Calculations on rock-salt ZnO [Fm-3m] with DD-RSH-CAM yield a calculated largest gap near E_F of 4.021 eV and a calculated energy gap between occupied and unoccupied states of 4.021 eV. When ZnO (P63mc) is measured, the band gap is 3.37 eV (powder, 10 K, photoluminescence).

With SevenNet-0 (machine-learned potential), we obtain for BaCaZn [#123] an elastic stiffness c44 of 6.66 GPa and a Poisson's ratio (Hill) of 0.305.

Calculations on H at the O position (H_{O}) (next to 1 Ru) in layered perovskite Sr2RuO4 (1 in 20) with r2SCAN yield an a-axis lattice constant of 3.881 angstrom, a cell parameter along the c axis of 12.68 angstrom, a mean shortest interatomic distance from the doping site of 1.761 angstrom and a per-atom volume change ΔV/V_0 of 0.669 %.

Calculations on CrMn2Pt [P4/mmm] with v2-sregTM (remark: doubtful) yield an average DOS within approximately ±0.4 eV of the Fermi level of 0.859 states/eV per atom, an electron spin polarization in an energy window around E_F of -32.39 % and a largest local magnetic moment (spin contribution) of 2.496 μ_B.

Calculations on a (100) slab of PtIn5 [#140] (10.5 Å film) with HISS (remark: doubtful: it includes the strain energy of another functional's geometry) yield an E_surf of 0.64 J/m2.

Calculations on Au at the Ni position (Au_{Ni}) in CuAl2-type Ta2Ni (1 in 8) with rVV10 yield an average DOS within approximately ±0.4 eV of the Fermi level of 0.905 states/eV per atom.

With HSE06, we obtain for a neutral Mg-on-Zn antisite (site 1 of 2) in MgZn2Te3 [Cmc21] (24-atom cell) a calculated largest gap near E_F of 2.511 eV and a calculated energy gap between occupied and unoccupied states of 2.511 eV.

Calculations on Pd2AuCu4 [#63] with EAM (force field) (remark: doubtful: it relaxed to a cell whose proportions differ from the given one's by over 8%) yield a polycrystalline shear modulus in the Voigt-Reuss-Hill approximation of 35.46 GPa, a modulus of elasticity (Hill average) of 98.20 GPa, a highest phonon frequency at q = 0 for the cell used in the calculation of 235.2 cm⁻¹, an excess enthalpy over a mechanical mixture of I4/mmm Au3Cu4 and I4/mmm Pd3Cu4 of 0.088 meV per atom, a Poisson's ratio (Hill) of 0.385 and a polycrystalline longitudinal sound velocity of 4.044 km s⁻¹.

Calculations on the (11-20) surface of Co4PtNi3 [R3m] (6.3 Å film) with r2SCAN yield an average DOS within approximately ±0.2 eV of the Fermi level of 0.898 states/eV per atom, an electron spin polarization in an energy window around E_F of -64.88 % and a largest local magnetic moment (spin contribution) of 2.130 μ_B.

With r2SCAN, we obtain for NpI3 [#176] (remark: not the ground state) a largest local magnetic moment (spin contribution) of 3.915 μ_B.

With r2SCAN, we obtain for Zr3MoHf2Ta2C4N4 [C2/m] (remark: doubtful: the cell and its end members may not have kept one structure) an excess enthalpy over a mechanical mixture of C2/m Zr2HfTaC2N2 and C2/m Mo2HfTaC2N2 of -26.89 meV per atom.

With HISS+SOC, we obtain for a (100) film of CaPtAl (about 7 Å thick, with Sn for the outermost Al) an average DOS within approximately ±0.2 eV of the Fermi level of 0.301 states/eV per atom.

With AM05, we obtain for S substituting for O in SrZnO2 [R-3m] (1 in 14) a calculated largest gap near E_F of 2.240 eV and a calculated energy gap between occupied and unoccupied states of 2.240 eV. When SrZnO2 (Pnma) is measured, the band gap is 3.95 eV (nanostructure, optical absorption edge).

Calculations on Sn at the Sb position (Sn_{Sb}) (site 3 of 3) in Sr2Pd3CuSb4 [#115] (1 in 16) with BEEF-vdW yield an average DOS within approximately ±0.4 eV of the Fermi level of 0.404 states/eV per atom.

With BEEF-vdW, we obtain for Ag5F4Br [I4/m] (remark: doubtful: it includes the strain energy of another functional's geometry) an E_f of -0.99 eV/atom.

Calculations on a (100) slab of BaEr2NiO5 [#71] (3.7 Å film) with r²SCAN+SOC yield a magnetic moment per atom of 0.88 μB/atom.

With PBEsol, we obtain for a (11-20) slab of LiLuSTe [#156] (12.2 Å film) an E_surf of 0.60 J/m2.

With r2SCAN, we obtain for tetragonal Mo5Si3 an a-axis lattice constant of 9.642 angstrom and a cell parameter along the c axis of 4.893 angstrom. In the lab, it shows a = 9.59, c = 4.87 Å (D8m).

Calculations on Zn2Si3O8 [C2/m] with HSE06 yield a calculated largest gap near E_F of 4.969 eV and a calculated energy gap between occupied and unoccupied states of 4.969 eV.

Calculations on Al5PSb4 [#82] with SevenNet-0 (machine-learned potential) yield a lowest optical phonon frequency at Γ (imaginary shown as negative) of 75.22 cm⁻¹.

Calculations on a (001) slab of SrCu2In5 [#12] (4.0 Å film) with HSE06 (remark: doubtful: it includes the strain energy of another functional's geometry) yield an E_surf of 0.75 J/m2.

Calculations on a neutral In antisite on the Ag site (In_{Ag}) (site 2 of 2) in Sr5Ag2In [#69] (32-atom cell) with vdW-DF3-opt2 (remark: doubtful: a label or description may not fit the structure that was computed) yield an average DOS within approximately ±0.4 eV of the Fermi level of 0.846 states/eV per atom.

With PBEsol, we obtain for a neutral Pt antisite on the Cu site (Pt_{Cu}) (next to 3 Au, 3 Cu and 6 Pt) in Pt3Au2Cu4 [#12] (36-atom cell, from the pure elements) a formation energy E_f of 0.14 eV.

Calculations on a (0001) slab of CoAl3 [#194] (11.2 Å film) with r²SCAN+rVV10 yield an average DOS within approximately ±0.2 eV of the Fermi level of 0.550 states/eV per atom.

Calculations on La2Lu2Te2SeS [P2/m] with PET-OMAD-S (machine-learned potential) yield a shear sound speed (polycrystalline) of 1.613 km s⁻¹ and an elastic-constant Debye temperature T_D of 180.6 K.

With r2SCAN, we obtain for a (110) slab of BaZn2 [#74] (8.4 Å film) a workfunction of 2.64 eV.

Calculations on a (110) slab of Zr4WZn3 [#123] (4.7 Å film) with r²SCAN+SOC yield an average DOS within approximately ±0.2 eV of the Fermi level of 0.971 states/eV per atom.

Calculations on As substituting for S (site 2 of 3) in Hf3Ta2S3Se7 [P3m1] (1 in 9) with SevenNet-0 (machine-learned potential) (remark: doubtful: it includes the strain energy of another functional's geometry) yield a substitution energy of 1.98 eV.

With LDA+SOC, we obtain for N at the C position (N_{C}) (site 2 of 2) in Si4C3Ge [#25] (16.7% N) an average DOS within approximately ±0.4 eV of the Fermi level of 0.150 states/eV per atom.

Calculations on Na3Mn2SbO6 [C2/m] with LDA yield a largest local magnetic moment (spin contribution) of 4.715 μ_B.

With HSE06, we obtain for Ti2In [#194] (remark: doubtful: it includes the strain energy of another functional's geometry) an E_f of -0.15 eV/atom.

With HSE06, we obtain for the (10-10) surface of Fe3As [P63/mmc] (4.3 Å film) (remark: doubtful) a workfunction of 4.27 eV.